Pt5SbPb (space group P4/mmm) by PET-MAD-S 1.6 (machine-learned potential) => lowest optical phonon frequency at Γ (imaginary shown as negative) 49.62 cm⁻¹
perovskite potassium tantalate, uniaxial ε_[111] = -4.5%, ε_⊥ = 0 by r²SCAN => lowest optical phonon frequency at Γ (imaginary shown as negative) 107.5 cm⁻¹, direction-averaged optical dielectric constant 4.859, long-wavelength refractive index n_∞ averaged over polarisation directions 2.204, double refraction (n_e − n_o) -0.036; vs experiment: unstrained KTaO3 (Pm-3m): electronic permittivity = 4.3 (single crystal, infrared reflectivity); unstrained KTaO3 (cubic, Pm-3m): refractive index = 2.24 (single crystal, at 623 nm)
Sr2PdO3 (space group Immm), -0.75% biaxial strain in the (100) plane by GGA-PBE => lowest optical phonon frequency at Γ (imaginary shown as negative) -152.3 cm⁻¹
FeCoNiSi6 (iron cobalt nickel silicide) (space group Imm2) by SevenNet-l3i5 (machine-learned potential) => lowest optical phonon frequency at Γ (imaginary shown as negative) 109.7 cm⁻¹